1. cubic ZnSe: MS2 electron effective mass m* 0.12 m0 [lab value: electron mass 0.13 m_e]
2. perovskite KVF3 (Pm-3m): GGA-PBEsol (remark: not the ground state) V/N 14 A^3/atom [lab value: volume 14.10 Å³/atom (diffraction)]
3. tetragonal GaB2P3 (I-4m2, #119): PET-MAD-S 1.6 (machine-learned potential) (remark: without LO-TO splitting) ω_max(Γ) 739 1/cm
4. beta-AlCo, at 9 GPa: EAM (force field) (remark: without LO-TO splitting) ω_max(Γ) 418 1/cm
5. C15 ScAl2 (Fd-3m): GGA-PBEsol density 3.082 g/cm³, ⟨dNN⟩ 2.814 angstrom, a-axis lattice constant 7.527 angstrom, mean bond length between the Sc site and its 16 nearest neighbours 3.155 angstrom [lab value: density 3.017 g/cm³ (X-ray density), a = 7.58 Å (Cu2Mg type)]
6. hcp Mg: MEAM (force field) Voigt–Reuss–Hill shear modulus 18.91 GPa, Hill-averaged Young's modulus 48.46 GPa, elastic stiffness coefficient c11 63.09 GPa, elastic stiffness coefficient c12 26.05 GPa, elastic stiffness coefficient c13 21.24 GPa, elastic stiffness coefficient c33 69.73 GPa [lab value: shear modulus 17.4 GPa (300 K), Young's modulus 45 GPa (hcp, 298 K), C11 59.2 GPa (hexagonal, single crystal, 298 K, adiabatic), C12 26.12 GPa (hexagonal, single crystal, 298 K), C13 21.7 GPa (single crystal, 298 K, adiabatic, ultrasonic pulse), C33 61.7 GPa (hexagonal, single crystal, 293 K, ultrasonic)]
7. trigonal WHfC (P3m1, #156): PET-OMat-S (machine-learned potential) bulk elastic modulus 219 GPa
8. cubic Co2CdGe (Fm-3m, #225): PET-OMat-S (machine-learned potential) formation enthalpy 0.2 eV per atom
9. w-AlN, -2.25% biaxial strain in the (0001) plane: AM05 V/N 10 A^3/atom [lab value: unstrained AlN (P63mc): volume 10.43 Å³/atom (diffraction)]
10. antifluorite Rb2S, at 4 GPa: GW (G0W0@PBEsol) calculated smallest direct gap 4.615 eV
11. cubic W7Ta (Im-3m, #229): EAM (force field) (remark: without LO-TO splitting) ω_max(Γ) 232 1/cm
12. Sc2SeN (P4/mmm): DFT-LDA (remark: doubtful) average DOS within approximately ±0.4 eV of the Fermi level 0.301 states/eV per atom